Calculated properties

## Zn₅Sr in P6/mmm
DFT (r2SCAN) results
V/N: 18.2 Å³ per atom
experiment: Zn5Sr (Pnma): volume = 19.59 Å³/atom (diffraction)

## Cu₄Dy₄K₂Se₉ in C2/m
DFT (r2SCAN) results
hole eff. mass (b direction): 0.33 m_e
m* of holes at 11° from the c-axis: 1.6 m_e
hole mass 11° off the bc-plane normal: 2.9 m_e

## CoMgBaF₇ in P2₁/c
r2SCAN+U results
V/N: 12.9 Å³ per atom

## GaMo₂C in C2/m
DFT (r2SCAN) results
incompressibility: 201 GPa

## C₃H₁₄FGe₂InN₂O₇ in P1̄
r2SCAN+rVV10 shifted to the HSE06 gap results
static index of refraction (electronic only): 1.61
clamped-ion dielectric permittivity ε(∞): 2.60
n(589 nm): 1.63
Δn(λ → ∞): 0.025
double refraction for 589 nm light: 0.025
constringence: 55

## In₄Mg₂Sc in Cmmm
DFT (r2SCAN) results
minimum magnesium–indium bond distance d_min: 3.04 Å
minimum scandium–indium bond distance d_min: 3.04 Å

## AlCoMnSi in Pmmm
DFT (r2SCAN) results
magnitude of e²qQ/h at the Co site: 16.8 MHz
max. NQR freq. (Co): 3.58 MHz
V_zz(Al): 1.09 ×10²¹ V/m²
EFG asymmetry (Al): 0.66
magnitude of e²qQ/h at the Al site: 3.86 MHz
max. NQR freq. (Al): 1.08 MHz

## VB₃ in Amm2
DFT (r2SCAN) results
lightness (L*): 77
color coordinate a*: -1
CIELAB b*: 3
CIELAB chroma C*: 3

## Ta3PdCu in I4mm
DFT (r2SCAN) results
density of states at the Fermi level: 0.55 per eV per atom

## MgBaO₂ in P4/nmm
DFT (r2SCAN) results
remark: elastically unstable
single-crystal elastic constant C11: 119 GPa
single-crystal elastic constant C12: 162 GPa
single-crystal elastic constant C13: 44.2 GPa
single-crystal elastic constant C33: 170 GPa
single-crystal elastic constant C44: 41.1 GPa
single-crystal elastic constant C66: 103 GPa

## CrMg₂SrH₈ in P3̄m1
DFT (r2SCAN) results
V_zz(Sr): -2.33 ×10²¹ V/m²
EFG asymmetry (Sr): 0.00
magnitude of e²qQ/h at the Sr site: 17.2 MHz
max. NQR freq. (Sr): 2.86 MHz
V_zz(Mg): -0.90 ×10²¹ V/m²
EFG asymmetry (Mg): 0.00

## NiCoAs₄ in P2/m
DFT (r2SCAN) results
incompressibility: 133 GPa